Simulation summary

r2SCAN+D3(BJ) predicts that the As_{Se} defect in GaPSe₄ (P4̄2c) (1 in 32) has a calculated largest gap near E_F of 0.918 eV and a calculated energy of the lowest unoccupied state relative to the highest occupied state of 0.458 eV.

DFT (PBEsol) gives a neutral O vacancy (site 4 of 4) in UPb2TeO8 (P21/c) (24-atom cell) a calculated largest gap near E_F of 1.556 eV and a calculated energy of the lowest unoccupied state relative to the highest occupied state of 1.556 eV.

GW (G0W0@r2SCAN) gives the Te_{Br} defect in BeCu₂Br₄ (I4̄2m) (1 in 20) a calculated largest gap near E_F of 1.816 eV.

HSE06+D3(BJ) gives Bi₃Sb₉Se₁₀Cl₂Te₆ (P1) (middle pair) a calculated largest gap near E_F of 0.614 eV and a calculated energy of the lowest unoccupied state relative to the highest occupied state of 0.000 eV.

hybrid DFT (HSE06) predicts that the V_{O}⁰ defect (4-fold site) in Ba₂BiNbO₆ (I4/m) (40-atom cell) has a calculated largest gap near E_F of 1.888 eV and a calculated energy of the lowest unoccupied state relative to the highest occupied state of 1.888 eV. In the lab, Ba2BiNbO6 (double perovskite, R-3) shows a band gap of 2.8 eV (film, 300 K, UV-vis-NIR absorption).

hybrid DFT (HSE06) gives the Hᵢ⁰ defect in Pb₂CdSe₂Te (P3̄m1) (24-atom cell) a calculated largest gap near E_F of 0.524 eV and a calculated energy of the lowest unoccupied state relative to the highest occupied state of 0.000 eV.

DFT (PBEsol) predicts that Cs₂CaCl₂I₂ (I4/mmm) has a calculated largest gap near E_F of 4.361 eV and a calculated energy of the lowest unoccupied state relative to the highest occupied state of 4.361 eV.

hybrid DFT (HSE06) gives the Ag_{Sr} defect in SrPb₃Te₄ (Cmmm) (1 in 4) a calculated largest gap near E_F of 1.284 eV and a calculated energy of the lowest unoccupied state relative to the highest occupied state of 0.000 eV.

GW (G0W0@HSE06) gives sulfur trioxide (P2₁/c) a calculated largest gap near E_F of 9.621 eV and a calculated energy of the lowest unoccupied state relative to the highest occupied state of 9.621 eV.

hybrid DFT (HSE06) gives the V_{Zn}⁰ defect (site 4 of 4) in MgCdZn₄Te₆ (P1) (36-atom cell) a calculated largest gap near E_F of 2.065 eV and a calculated energy of the lowest unoccupied state relative to the highest occupied state of 0.000 eV.

GW (G0W0@r2SCAN) gives the W_{Nb} defect in Cs₂AgNbSe₄ (Fddd) (1 in 4) a calculated largest gap near E_F of 1.761 eV and a calculated energy of the lowest unoccupied state relative to the highest occupied state of 1.308 eV.

ωB97X gives CsLi₂BiBr₆ (R3̄) a calculated largest gap near E_F of 8.680 eV and a calculated energy of the lowest unoccupied state relative to the highest occupied state of 8.680 eV.

MS0 predicts that W₂Se₃Te (P6̄m2) has a calculated largest gap near E_F of 0.751 eV and a calculated energy of the lowest unoccupied state relative to the highest occupied state of 0.751 eV.

M06-SX gives Ga₂AlAs₃ (C222₁) a calculated largest gap near E_F of 1.974 eV and a calculated energy of the lowest unoccupied state relative to the highest occupied state of 1.974 eV.

DD-RSH-CAM predicts that CdTiO3 (Pmc21) has a calculated largest gap near E_F of 4.891 eV and a calculated energy of the lowest unoccupied state relative to the highest occupied state of 4.891 eV. Measurements on CdTiO3 (phase not stated) find a band gap of 2.8 eV.

HISS predicts that the Hᵢ⁰ defect in K₂Na₂SSe (P4mm) (24-atom cell) has a calculated largest gap near E_F of 2.146 eV, a calculated energy of the lowest unoccupied state relative to the highest occupied state of 2.146 eV, a total magnetic moment per cell of 1 Bohr magnetons and a largest atomic spin magnetic moment of 0.380 Bohr magnetons.

r2SCAN50 predicts that CaV₂O₅ (P2₁/m) has a calculated largest gap near E_F of 8.044 eV, a calculated energy of the lowest unoccupied state relative to the highest occupied state of 8.044 eV and a largest atomic spin magnetic moment of 1.039 Bohr magnetons.

DFT (r2SCAN) gives the N_{O} defect (6-fold site) in BaNi₂Sn₂O₇ (I4/mmm) (1 in 14) (remark: not the ground state; doubtful) a calculated largest gap near E_F of 0.963 eV.

DD-PBE0 predicts that the W_{Al} defect in chalcopyrite silver aluminum sulfide (I4̄2d) (1 in 10) has a calculated largest gap near E_F of 1.468 eV, a calculated energy of the lowest unoccupied state relative to the highest occupied state of 1.438 eV, a total magnetic moment per cell of 1 Bohr magnetons and a largest atomic spin magnetic moment of 0.572 Bohr magnetons. Experimentally, undoped AgAlS2 (I-42d) has a band gap of 3.13 eV (single crystal, room-temperature gap).

HISS+SOC predicts that a 2D slab of Hf₂PtS₃Se₃ has a calculated largest gap near E_F of 1.893 eV and a calculated energy of the lowest unoccupied state relative to the highest occupied state of 1.893 eV.

hybrid DFT (HSE06) predicts that the Se_{S} defect (site 1 of 4) in Bi₃InS₆ (Cmc2₁) (1 in 24) has a calculated largest gap near E_F of 2.062 eV and a calculated energy of the lowest unoccupied state relative to the highest occupied state of 2.062 eV.

PBE0 predicts that the Br_{Cl} defect in Sr₂HFCl₂ (P4̄m2) (1 in 16) has a calculated largest gap near E_F of 6.353 eV and a calculated energy of the lowest unoccupied state relative to the highest occupied state of 6.353 eV.

r2SCANh predicts that SrAgVO₄ (P2₁/m) has a calculated largest gap near E_F of 3.608 eV and a calculated energy of the lowest unoccupied state relative to the highest occupied state of 3.608 eV.

hybrid DFT (HSE06) predicts that a neutral Ga vacancy (site 1 of 2) in Ga4Al3Sb7 (R3) (28-atom cell) has a calculated largest gap near E_F of 0.870 eV and a calculated energy of the lowest unoccupied state relative to the highest occupied state of 0.000 eV.